DFT results

Within DFT-PBE, a N_O center (site 2 of 3) in monoclinic indium germanate (dopant: N, 7.14%) is found to have a calculated max. energy gap near E_F of 0.875 eV and a calculated HOMO-LUMO energy gap ΔE_HL of 0.875 eV. Experiment gives undoped In2Ge2O7 (C2/m) a band gap of 4.43 eV.
BaSiN₂ (P2₁/c) was studied in HSE06@PBE, where its calculated max. energy gap near E_F equals 4.228 eV and its calculated HOMO-LUMO energy gap ΔE_HL equals 4.228 eV. As measured, BaSiN2 (Cmce) has an optical gap of 4.1 eV (roughly, at an unstated temperature).
Pb₆S₃SeTe₂ (P2/m) was studied in DFT-HSE06, where its calculated max. energy gap near E_F equals 0.641 eV and its calculated HOMO-LUMO energy gap ΔE_HL equals 0.641 eV.
Within vdW-DF-C09, Pb substituting for In (4-fold site) in InGaS3 (P1) (1 in 6) is found to have a calculated max. energy gap near E_F of 0.372 eV and a calculated HOMO-LUMO energy gap ΔE_HL of 0.000 eV. Experiment gives undoped InGaS3 (P61) a band gap of 2.73 eV (imaging spectroscopic ellipsometry).
Within mBJ, an Ag_Ta[0] center in silver tantalate (R-3c) (40-atom supercell) is found to have a calculated max. energy gap near E_F of 1.789 eV and a calculated HOMO-LUMO energy gap ΔE_HL of 0.000 eV.
A 2D sheet of GeBi₂S₂Te₂ was studied in HSE03 (remark: doubtful: the step to a band edge, which was taken from another method's bands, may not hold here), where its calculated max. energy gap near E_F equals 0.215 eV and its calculated HOMO-LUMO energy gap ΔE_HL equals 0.215 eV.
Within DFT (LDA), HgMnTe₂ (P-4m2) is found to have a calculated max. energy gap near E_F of 0.647 eV and a calculated HOMO-LUMO energy gap ΔE_HL of 0.647 eV.
Within optB88-vdW, Co substituting for Ga in GaAlO3 (R32) (12.5% Co) is found to have a calculated max. energy gap near E_F of 1.722 eV and a calculated HOMO-LUMO energy gap ΔE_HL of 1.722 eV. Measurements on GaAlO3 (alloy, R-3c) find a band gap of 6.45 eV (film, XPS energy-loss onset).